First-principles data

crystal; space group; system; theory; remark; result; experiment
ZrTaC₂; #123; -; PW91; doubtful: it includes the strain energy of another functional's geometry; ΔEf -0.82 eV atom⁻¹; -
PtPdNi₂Si₄; #6; -; DFT (PBEsol); -; near-Fermi-level density of states (DOS, window half-width ≈ 0.2 eV) 0.241 states/eV per atom; -
AlB₃N₄; #25; at 1 GPa; GFN1-xTB (tight binding); doubtful; hole eff. mass (directional harmonic avg.) 1.345 m_e; -
fluorite-type CuAl₂; -; -; EAM (force field); -; atomic volume 17.0 A^3/atom; CuAl2 (I4/mcm): volume = 14.96 Å³/atom (diffraction)
ZrCuAl₄; #67; -; DFT (PBEsol); -; near-Fermi-level density of states (DOS, window half-width ≈ 0.4 eV) 0.549 states/eV per atom; -
NaSiVO₅; #15; -; PBE+U; -; ΔEf -2.63 eV atom⁻¹; -
Al₂PSb; #115; +3.6% shear strain between [110] and [001]; PBE+D3(BJ); -; theoretical min. direct gap 0.564 eV; -
SiGe; I-4m2; -; DFT (r2SCAN); -; atomic volume 16.9 A^3/atom; -
Mg₃CdN₂I₂; #35; +0.8% uniaxial strain along [010]; DFT (PBEsol); -; "lattice constant a 7.449 angstrom; lattice constant b 7.677 angstrom; lattice parameter c 6.187 angstrom; crystal density 4.385 g cm⁻³; ⟨dNN⟩ 2.269 angstrom; shortest Mg nearest-neighbour distance 2.047 angstrom"; -
RuPdAl₂; #123; -; SevenNet-0 (machine-learned potential); -; bulk modulus B 174 GPa; -
YVSe2Te2; P-6m2; -; DFT (r2SCAN); -; "near-Fermi-level density of states (DOS, window half-width ≈ 0.4 eV) 0.558 states/eV per atom; largest atomic spin magnetic moment 1.941 μ_B"; -
Hf3TiN4; Pm-3m; -; SevenNet-l3i5 (machine-learned potential); -; atomic volume 11.2 A^3/atom; -
Cs₂K₃CuO₂Te; #115; -; DFT (PBEsol); -; atomic volume 32.0 A^3/atom; -
h-BN; P63/mmc; -0.75% biaxial strain in the (0001) plane; GW (G₀W₀@PBE); -; theoretical min. direct gap 5.042 eV; BN (hexagonal layered, P63/mmc): smallest direct gap = 6.36 eV (film, 300 K, photocurrent excitation spectroscopy)
Hf₂SnSiO₈; #119; -2.4% uniaxial strain along [110]; DFT (PBE); -; average transverse strain 0.891 %; -
LiRhPtBi; #216; -; DFT (PBE); -; atomic volume 17.0 A^3/atom; -